Computed values

Formula, Symmetry, System, Functional, Remark, Result, expt.
Mo3Pt12Al, P4/mmm, -, optB88-vdW, -, theoretical band-gap energy 0.0 eV, -
Pb2MgSnS4, R-3m, -, hybrid DFT (HSE06), -, theoretical band-gap energy 0.5 eV, -
AgFeSnSe4, Imma, -, HSEsol, -, largest on-site spin moment 1.356 Bohr magnetons, -
Bi2InO4F, C2/m, "+1.6% biaxial strain in the (001) plane, other dimensions held", PBEsol+D3(BJ), -, ΔE vs. the undeformed cell 6.127 meV/atom; mean in-plane stress σ∥ (positive = tensile) 4.252 GPa, -
C4OS5, Pc, at 8 gigapascals, r2SCAN+D3(BJ), -, mean atomic volume 14 A^3/atom, "C4OS5 (Pc) at ambient pressure: volume 18.66 Å³/atom (294 K, diffraction)"
NaCrSe2, P-3m1, at 1.5 gigapascals, optPBE-vdW, -, mean atomic volume 21 A^3/atom, "NaCrSe2 (R-3m) at ambient pressure: volume 20.34 Å³/atom (4 K, diffraction)"
CaCe2O4, Fd-3m, -, DFT (r2SCAN), -, largest on-site spin moment 0.961 Bohr magnetons, -
Ti2MnRh2AuGa2, P-4m2, -, mBEEF, -, mean atomic volume 14 A^3/atom, -
Ru2Co11NiZn2, I4/mmm, biaxially strained by -1% in the (001) plane, DFT-PBEsol, -, unit-cell parameter a 4.954 Å; length of lattice vector c 14.18 Å; theoretical density 9.925 g/cm^3; average nearest-neighbor distance 2.474 Å; distance from zinc to the closest atom in its first coordination shell 2.477 Å; d_max from Zn to its first coordination shell 2.504 Å, -
4Hc-TaSe2, -, -, optB88-vdW, -, theoretical band-gap energy 0.0 eV, "TaSe2 (P63/mmc): band gap 0 eV (a metal, no gap)"
TiZrN2, C2/m, uniaxial strain ∥ [010]: +1.6%, DFT (r2SCAN), -, electronic density of states near the Fermi level (within about 0.4 eV) 0.389 states/eV per atom; ΔE vs. the undeformed cell 3.168 meV/atom; uniaxial stress (tension positive) 5.912 GPa, -
Pb2HfZrF12, C222, -, HSE06+BSE, -, 589 nm refractive index with excitonic contributions included 1.849, -
ZnGa2S4, P-3m1, -, r2SCAN+D3(BJ), -, formation energy from the elements -0.8 eV atom⁻¹, -
HfZrTaS6, -, "2D sheet, +2.4% in-plane biaxial strain", DFT (LDA), -, theoretical band-gap energy 0.0 eV, -
HfZrVSe6, R3, -, r2SCAN+D3(BJ), -, electronic density of states near the Fermi level (within about 0.2 eV) 0.364 states/eV per atom; spin polarization near the Fermi level 70.74 %; largest on-site spin moment 1.467 Bohr magnetons, -
ZnSe, P42/mnm, biaxially strained by +1.5% in the (100) plane, DFT-PBEsol, -, electron effective mass m* 0.10 m_e, unstrained ZnSe (F-43m): electron mass 0.13 m_e
TiPt2S2Se4, P3m1, at 1 gigapascals, r2SCAN+D3(BJ), -, mean atomic volume 20 A^3/atom, -
Ba3NaMg4, P4/mmm, -, hybrid DFT (HSE06), -, theoretical band-gap energy 0.0 eV, -
Zn6S2Te3Se, P1, -, hybrid DFT (HSE06), -, theoretical smallest direct gap 2.156 eV, -
Pb2CGe, R3m, uniaxial strain ∥ [0001]: -1.5%, DFT (r2SCAN), -, mean transverse strain ε_trans 0.395 %, -
CrCo4Al3, P4/mmm, -, DFT (LDA), -, formation energy from the elements -0.4 eV atom⁻¹, -
Sr2TaO4, I4/mmm, -, WC, doubtful: it includes the strain energy of another functional's geometry, formation energy from the elements -2.9 eV atom⁻¹, -
PbMoF6, R-3m, -, DFT (r2SCAN), -, mean atomic volume 14 A^3/atom, -
BaAl2ZrO6, R32, at 12 gigapascals, HSE06@PBE, -, theoretical band-gap energy 5.0 eV, -
BaCaIr3Rh, R-3m, -, DFT (r2SCAN), -, theoretical band-gap energy 0.0 eV, -
MgIn2SnAs4, Aem2, -, PET-MAD-S 1.6 (machine-learned potential), -, formation energy from the elements -0.4 eV atom⁻¹, -
Cs2NaGaBr6, Fm-3m, lattice fixed to that of Cs2NaInBr6, hybrid DFT (HSE06), -, theoretical band-gap energy 2.7 eV, -
CaC2, P-1, -, DFT-PBEsol, -, unit-cell parameter a 3.833 Å; b 3.842 Å; length of lattice vector c 3.949 Å; theoretical density 2.291 g/cm^3; average nearest-neighbor distance 1.691 Å, "CaC2 (C11 tetragonal, I4/mmm): density 2.22 g/cm³"
VAu3, I4/mmm, -, MACE-MPA-0 (machine-learned potential), not the ground state, polycrystalline shear modulus in the Voigt-Reuss-Hill approximation 37.53 GPa; E_Hill 103.2 GPa; elastic stiffness coefficient c11 167.7 GPa; elastic stiffness coefficient c12 112.1 GPa; elastic stiffness coefficient c13 126.2 GPa; elastic stiffness coefficient c33 169.6 GPa, -
MnNiZn2, I4/mmm, at 3 GPa, vdW-DF, -, net magnetization 0.9 μ_B/atom, -
NaLaTi2O6, P4/mmm, +2% biaxial strain in the (100) plane, HSE03, -, theoretical smallest direct gap 3.304 eV, -
Cu2CdHfSe4, I-42m, uniaxial strain ∥ [001]: +1%, DFT (r2SCAN), -, theoretical smallest direct gap 1.279 eV, -